Calculated properties

## potassium chloride KCl, (001) face, film 9.4 angstroms in thickness
AM05 results
remark: doubtful
calculated band gap: 3.6 eV
experiment: bulk KCl (Fm-3m): band gap = 8.4 eV (direct)

## Zn2SO [P-4m2]
LDA results
calculated band gap: 0.4 eV
experiment: ZnO0.5S0.5 (alloy): band gap = 2.6 eV (film)

## calcium copper phosphide CaCuP [P63/mmc], S-for-P substitution, 1 in every 8 substituted
LDA results
remark: doubtful: it includes the strain energy of another functional's geometry
substitution energy: -0.3 eV

## hexagonal Y2O3 (11-20) [P-3m1], film 3.6 angstroms in thickness
RPBE results
electron affinity: 1.1 eV
experiment: Y2O3 (Ia-3): electron affinity = 1.84 eV

## ZrGe2O6 [C222]
revPBE results
remark: doubtful
hole mass (harmonic mean over directions): 2.690 m_e

## vanadium tantalum niobium carbide VTaNbC3 [P3m1]
r2SCAN results
density of states within about 0.4 eV of the Fermi level: 0.420 states/eV per atom

## Fe2Se3O9 [P63/m], neutral Fe-on-Se antisite defect, 28-atom simulation cell
BLYP results
remark: not the ground state
net spin moment of the cell: 22 μB
largest spin moment on one atom: 3.886 μB

## zinc-blende BP (110), film 11.3 angstroms in thickness
PBE results
ionization energy: 5.6 eV

## chromium niobium carbide CrNbC2 [P-6m2], (11-20) face, film 7.3 angstroms in thickness
PBE results
remark: doubtful
mean distance to the nearest neighbour: 2.002 Å
distance between the film's outermost nuclei: 5.894 Å
shortest distance between two atoms: 1.875 Å

## gamma-GaSe [R3m], isolated sheet, 4-layer stack
HSE06@PBE results
remark: doubtful
ionization energy: 5.6 eV
experiment: GaSe (P-6m2): ionisation energy = 5.4 eV (ultraviolet photoemission in ultrahigh vacuum)

## SiC4 [R3m], neutral C vacancy defect (site 1 of 8), in the silicon-rich limit, using a cell of 40 atoms
PBE+D3 results
remark: doubtful: it includes the strain energy of another functional's geometry
formation energy: 4.1 eV

## Sn2SiGe3 [Cm], (010) surface, 6.3 Å film, hydrogen-capped
PBEsol+D3(BJ) results
calculated smallest direct gap: 1.373 eV

## indium aluminum oxide InAl3O6 [R3], Zr-for-Al substitution (site 1 of 3), 1 in every 12 substituted
r2SCAN results
remark: doubtful
net spin moment of the cell: 0.253 μB
largest spin moment on one atom: 0.025 μB

## indium gallium aluminum phosphide InGa2AlP4 [Cm]
HSE06@PBE results
calculated band gap: 1.9 eV

## YKF2I2 [R3m]
PBE+D3(BJ) results
volume: 27 Å³/atom

## B20 CoGe (001) [P213], film 6.9 angstroms in thickness
r2SCAN results
net magnetic moment: 0.4 μB/atom